With revTPSS, we obtain for Ca3In (No. 225) a density of states within about 0.2 eV of the Fermi level of 0.697 states/eV per atom and a mean Fermi velocity of 4.098 10⁵ m/s.
With LDA, we obtain for BiSb (R3m) (remark: without LO-TO splitting) a highest zone-center phonon of 116 cm-1.
With r2SCAN, we obtain for Sb3NTe3 (No. 189) (remark: doubtful: it includes the strain energy of another functional's geometry) a formation energy of 0.17 eV/atom.
Calculations on Sr2Ag2CTe (P-6m2) with LAK (remark: doubtful: it includes the strain energy of another functional's geometry) yield a formation energy of 0.07 eV/atom.
Calculations on HfSnS4 (No. 164) ((0001)-plane biaxial strain: +2.4%) with PBE+D3(BJ) yield an energy relative to the unstrained cell of 12.05 meV/atom and a mean in-plane stress, positive in tension of 3.496 GPa.
Calculations on BiMn2CoO6 (No. 36) with PBE+U yield a largest spin moment on one atom of 3.820 μB.
Calculations on a freestanding sheet of GaOCl with PBEsol yield an electron affinity of 6.69 eV.
With PBE, we obtain for Bi3Cu3Sn2 (No. 25) (remark: doubtful: it includes the strain energy of another functional's geometry) a formation energy of 0.20 eV/atom.
With PBEsol, we obtain for TiTaAl6 (No. 65) ((001)-plane biaxial strain: -2%) a longest distance from Ti to its first shell of neighbours of 2.822 Å and a strain normal to the (001) plane of 0.524 %.
With PBEsol, we obtain for L12-ordered Fe3Pt a density of states within about 0.2 eV of the Fermi level of 1.157 states/eV per atom, a mean Fermi velocity of 3.181 10⁵ m/s, a spin polarisation near the Fermi level of -37.00 %, a largest spin moment on one atom of 2.579 μB and a Drude plasma energy (mean over directions) of 6.167 eV. Experiment gives Fe3Pt (Pm-3m) an ordered moment of 2.7 μB (for Fe).
Calculations on GdYO2 (No. 160) ((0001)-plane biaxial strain: +2%) with PBE yield a volume of 19.5 Å³/atom.
With PBE, we obtain for Hf2P3I3 (Pm) a density of states within about 0.2 eV of the Fermi level of 0.196 states/eV per atom.
Calculations on AgVOF4 (P21/c) with PBE+U yield a lattice constant a of 5.823 Å, a lattice constant b of 5.324 Å, a lattice constant c of 14.24 Å and a β of the conventional cell of 100.5 °.
Calculations on Al2AsSb (P-4m2) (-3% uniaxial strain along [100]) with PBEsol yield a volume of 25.5 Å³/atom.
With r2SCAN, we obtain for Co3VAsO8 (C2/m) a theoretical gap between filled and empty bands at the mesh's k-points, which can be wider than the band gap (0 if under 0.1 eV) of 1.15 eV.
Calculations on ordered ZnSi0.5Ge0.5P2 (No. 7) ((010)-plane biaxial strain: +1.2%) with r2SCAN yield a lattice constant a of 6.324 Å, a lattice constant b of 6.477 Å, a lattice constant c of 9.968 Å, a density of 3.737 g/cm³, a mean distance to the nearest neighbour of 2.294 Å and a shortest distance from Ge to its first shell of neighbours of 2.327 Å.
With r2SCAN, we obtain for W3Re (No. 71) (+1.5% uniaxial deformation along [001]) a density of states within about 0.2 eV of the Fermi level of 0.586 states/eV per atom, a mean Fermi velocity of 6.451 10⁵ m/s, an energy relative to the unstrained cell of 4.632 meV/atom and a uniaxial stress, positive in tension of 6.439 GPa.
Calculations on Co2CO (No. 187) with PBEsol+U yield a density of states within about 0.2 eV of the Fermi level of 0.292 states/eV per atom, a mean Fermi velocity of 3.728 10⁵ m/s, a spin polarisation near the Fermi level of 22.55 % and a largest spin moment on one atom of 1.886 μB.
Calculations on ordered PbZr0.5Ti0.5O3 (No. 123) with PBE yield a formation energy of -2.35 eV/atom.
With PBE+U, we obtain for MgCrBO4 (Ccc2) a lattice constant a of 8.456 Å, a lattice constant b of 14.42 Å and a lattice constant c of 5.078 Å.
With WC, we obtain for tetragonal BaTiO3 (P4mm) (at 2 GPa) a theoretical smallest direct gap of 2.120 eV. Experimentally, BaTiO3 (tetragonal, P4mm) at ambient pressure has a smallest direct gap of 3.05 eV (single crystal, 298 K, from k^2 extrapolation, optical absorption edge).
With PET-OMat-S (machine-learned potential), we obtain for ordered Al0.625Ga0.375N (No. 81) ((100)-plane biaxial strain: -2.4%) a volume of 10.8 Å³/atom.
Calculations on Ge2Sb2Te5 (No. 160) with rev-vdW-DF2 yield a volume of 30.7 Å³/atom.
With LDA, we obtain for CoPtSi4 (P4/mmm) a density of states within about 0.2 eV of the Fermi level of 0.203 states/eV per atom.